## Na16SbSe15 in P3m1, trigonal
mBEEF results
maximum local spin moment: 0.271 μB

## GeAs2Te4 in R-3m, rhombohedral, Re(Te) defect (3-fold site), 1 in 16
PET-OMat-S (machine-learned potential) results
remark: doubtful: it includes the strain energy of another functional's geometry
substitution energy: 1.58 eV

## Sr2Pb in Pnma, (110) surface, 9.1 Å film
HSE06 results
remark: doubtful: it includes the strain energy of another functional's geometry
surface formation energy: 0.59 J m⁻²

## RhCo3 in R-3m, rhombohedral
MACE-MPA-0 (machine-learned potential) results
modulus of rigidity (Hill average): 106.1 GPa
VRH-averaged elastic modulus E: 271.8 GPa
elastic stiffness constant C11: 389.7 GPa
elastic stiffness constant C12: 144.8 GPa
elastic stiffness constant C13: 105.2 GPa
elastic stiffness constant C33: 374.0 GPa

## KAlS2(001) in C2/c, monoclinic, 5.1 Å film
SevenNet-l3i5 (machine-learned potential) results
remark: doubtful: the cells may differ in a second way, such as a distortion that only some of them made, so their differences needn't come from the stated change
surface formation energy: 0.30 J m⁻²

## WAl(111) in Fd-3m, cubic, 10.8 Å film
r2SCAN+rVV10 results
workfunction: 4.74 eV

## Mg2MnIr5B2 in P4/mbm, tetragonal, Ir(Mn)^0 defect, 40-atom cell
optB88-vdW results
remark: not the ground state
DOS within ~0.4 eV of EF: 0.409 states/eV per atom
DOS spin polarization near EF: 32.93 %
net spin magnetic moment per cell: 7.675 μB
maximum local spin moment: 2.874 μB

## Cm3CdO4 in R-3m, rhombohedral, V(Cd)^0 defect, 32-atom cell
PBEsol+U results
net spin magnetic moment per cell: 0.469 μB
maximum local spin moment: 6.574 μB

## PbSnS2 in C2/m, (010) surface, 10.3 Å film
r2SCAN results
workfunction: 4.14 eV
measured: Sn0.5Pb0.5S (alloy, orthorhombic layered (SnS type), Pnma): work function = 4.2 eV (film, (100) face, UPS)

## Pb3Sn2S5 in C2/m, monoclinic, As(S) defect (next to 6 Pb), 1 in 15
HSE06 results
calculated occupied-unoccupied gap: 0.000 eV

## Hf3Si2, (101) slab, about 8 Å thick, with Ti for the outermost Hf
HSE06 results
workfunction: 3.90 eV

## MgPt5Pd2(100) in I4/mmm, tetragonal, 9.7 Å film
r2SCAN results
DOS within ~0.2 eV of EF: 1.121 states/eV per atom

## Si6CGe5 in P1, triclinic
r2SCAN results
unit cell dimension a: 5.333 Å
b lattice parameter: 6.516 Å
length of lattice vector c: 7.564 Å

## MgCdZn6S8 in P-42m, neutral Zn vacancy (site 1 of 3), 32-atom cell
HSE06 results
calculated largest energy gap near the Fermi level: 2.313 eV
calculated occupied-unoccupied gap: 0.196 eV
net spin magnetic moment per cell: 1.99 μB
maximum local spin moment: 0.295 μB

## γ′-TaCo3
r2SCAN+SOC results
DOS within ~0.4 eV of EF: 0.803 states/eV per atom

## Mg3BN3 in P4/mmm, tetragonal, Ca(Mg) defect (5-fold site), 1 in 24
r2SCAN+rVV10 results
calculated largest energy gap near the Fermi level: 0.690 eV
calculated occupied-unoccupied gap: 0.690 eV